DFT results

Crystal, Space group, Case, Functional, Result, experiment
titanium trisulfide, "P21/m, No. 11", -, r2SCAN50, calculated minimum direct band gap 3.555 eV, band gap = 1.3 eV
K2FeF5, "P4/mmm, No. 123", -, B1WC, calculated band-gap energy 3.88 eV, -
ZrGe2Si3N8, "Pm, No. 6", -, HSE06@PBE, calculated band-gap energy 3.81 eV, -
Bi2SbS4, "Imma, No. 74", "uniaxial strain ∥ [100]: +2%, transverse dimensions constant", HSE, D(E) averaged from about 0.4 eV below to about 0.4 eV above E_F 0.291 states/eV per atom; E(ε) − E(0) 2.109 meV/atom; uniaxial stress (tension positive) 1.263 GPa, -
CoCu3, "Pm-3m, No. 221", up-up-down-down spin configuration, BEEF-vdW, net magnetic moment μ 0.00 μB per atom, -
Al2Ga2P3As, P3m1, -, GGA-PBEsol, average volume per atom 20.9 Å3/atom, -
cesium hexafluoromanganate(IV), "P-3m1, No. 164", -, GGA-PBEsol, net magnetic moment μ 0.33 μB per atom, -
C2H7ClN4O5, "P21/c, No. 14", -, rVV10, lowest optical-branch frequency at the BZ center (negative for an imaginary mode) 53.47 cm⁻¹, -
lithium orthothiostannate, "I-42m, No. 121", -, r²SCAN, calculated band-gap energy 3.23 eV, "Li4SnS4 (orthorhombic, Pnma): band gap = 3.54 eV"
TaTi3C2Si2, "Pmm2, No. 25", P = 3 GPa, r²SCAN, calculated band-gap energy 0.00 eV, -
YbRu2O4, P2/m, -, GGA-PBEsol, formation energy from the elements -1.37 eV/atom, -
Sc4P3S, "Cmmm, No. 65", "(100) biaxial strain, ε = -1.6%", vdW-DF-C09, average volume per atom 17.6 Å3/atom, -
ZrNi3Ge2, "P63/mmc, No. 194", -, PET-OMat-S (machine-learned potential), second-order elastic constant C44 63.43 GPa; ν (Hill average) 0.336; longitudinal acoustic velocity (polycrystalline average) 5.338 km s⁻¹; transverse acoustic velocity v_T in polycrystalline form 2.655 km s⁻¹; elastic Debye temperature θ_D 368.6 K, -
α-nickel molybdate, "C2/m, No. 12", "(100) in-plane biaxial strain of +2.4%, no out-of-plane cell relaxation", HSE, largest atomic spin magnetic moment 1.761 Bohr magnetons; E(ε) − E(0) 13.10 meV/atom; mean biaxial stress (tension positive) 6.675 GPa, "unstrained NiMoO4 (C2/m): ordered moment = 1.45 μB (for Ni, 1.5 K, neutron powder diffraction)"
neptunium monophosphide, "P63/mmc, No. 194", -, LDA+U, net magnetic moment μ 1.78 μB per atom, -
Nb4TiC3, "P63/mmc, No. 194", P = 16 GPa, GAM, D(E) averaged from about 0.4 eV below to about 0.4 eV above E_F 0.657 states/eV per atom, -